First-principles data

## olivine-type CaYGaO4 (space group Pnma, orthorhombic)
DFT-r2SCAN results
gap slope with pressure: 31.0 meV/GPa
calculated gap slope with log volume: -3.98 eV
calculated least direct gap slope with log volume: -4.04 eV
hydrostatic bulk modulus: 128 GPa

## CrVO4-type InPO4
DFT-r2SCAN results
gap slope with pressure: 54.9 meV/GPa
calculated gap slope with log volume: -5.18 eV
calculated least direct gap slope with log volume: -5.97 eV
hydrostatic bulk modulus: 94.3 GPa
measured: bulk modulus = 97 GPa (powder, synchrotron XRD in a diamond anvil cell)

## SrInAlTe4 (space group P4/nbm, tetragonal)
r²SCAN+rVV10 results
gap slope with pressure: -23.6 meV/GPa
calculated gap slope with log volume: 0.63 eV
calculated least direct gap slope with log volume: 0.22 eV
hydrostatic bulk modulus: 26.5 GPa

## C16H22Ce2O14P4 (space group P-1, triclinic)
r²SCAN+rVV10 results
gap slope with pressure: -3.9 meV/GPa
calculated gap slope with log volume: 0.12 eV
calculated least direct gap slope with log volume: 0.11 eV
hydrostatic bulk modulus: 30.6 GPa

## K2TeClF5 (space group P21/c)
DFT-r2SCAN results
gap slope with pressure: 32.1 meV/GPa
calculated gap slope with log volume: -0.61 eV
calculated least direct gap slope with log volume: -0.60 eV
hydrostatic bulk modulus: 19.1 GPa

## Fe23O25 (space group P-1, triclinic)
r²SCAN+U results
gap slope with pressure: -6.8 meV/GPa
calculated gap slope with log volume: 1.14 eV
log moment slope with log volume: 0.10
hydrostatic bulk modulus: 169 GPa
measured: Fe0.92O (alloy, rock-salt (B1), Fm-3m): bulk modulus = 147 GPa (298 K, isothermal, pressure derivative fixed at 4, diamond-anvil x-ray diffraction)

## CaMg4V3O12 (space group Cc, monoclinic)
r²SCAN+U results
gap slope with pressure: -6.8 meV/GPa
calculated gap slope with log volume: 0.82 eV
calculated least direct gap slope with log volume: 0.90 eV
log moment slope with log volume: 0.03
hydrostatic bulk modulus: 122 GPa

## CsAg2BiS3 (space group P21/c, monoclinic)
r²SCAN+rVV10 results
gap slope with pressure: 24.5 meV/GPa
calculated gap slope with log volume: -0.81 eV
calculated least direct gap slope with log volume: -0.37 eV
hydrostatic bulk modulus: 32.8 GPa

## FeGa2Se4 (space group P-42m, tetragonal)
DFT-r2SCAN results
gap slope with pressure: 22.9 meV/GPa
calculated gap slope with log volume: -1.08 eV
calculated least direct gap slope with log volume: -2.26 eV
log moment slope with log volume: 0.09
hydrostatic bulk modulus: 47.2 GPa

## CsLiCrO4 (space group P21/c, monoclinic)
DFT-r2SCAN results
gap slope with pressure: 0.7 meV/GPa
calculated gap slope with log volume: -0.02 eV
calculated least direct gap slope with log volume: -0.17 eV
hydrostatic bulk modulus: 29.4 GPa

## Sr2AgCuF8 (space group P-1)
DFT-r2SCAN results
gap slope with pressure: -3.2 meV/GPa
calculated gap slope with log volume: 0.15 eV
calculated least direct gap slope with log volume: -0.08 eV
log moment slope with log volume: 0.09
hydrostatic bulk modulus: 47.7 GPa

## Sb2SeS2 (space group C2/m)
r²SCAN+rVV10 results
gap slope with pressure: -149 meV/GPa
calculated gap slope with log volume: 2.34 eV
calculated least direct gap slope with log volume: 2.78 eV
hydrostatic bulk modulus: 15.7 GPa

## Zn(HSO4)2 (space group P21/c, monoclinic)
DFT-r2SCAN results
gap slope with pressure: 125 meV/GPa
calculated gap slope with log volume: -4.31 eV
calculated least direct gap slope with log volume: -4.31 eV
hydrostatic bulk modulus: 34.4 GPa

## C14H15NO2S (space group P-1, triclinic)
r²SCAN+rVV10 results
gap slope with pressure: -44.8 meV/GPa
calculated gap slope with log volume: 0.52 eV
hydrostatic bulk modulus: 11.5 GPa

## Bi3SbO7 (space group C2221)
DFT-r2SCAN results
gap slope with pressure: 24.0 meV/GPa
calculated gap slope with log volume: -3.04 eV
hydrostatic bulk modulus: 127 GPa

## Ta9O21(PO4) (space group I-4, tetragonal)
DFT-r2SCAN results
gap slope with pressure: 20.7 meV/GPa
calculated gap slope with log volume: -4.11 eV
calculated least direct gap slope with log volume: -2.97 eV
hydrostatic bulk modulus: 198 GPa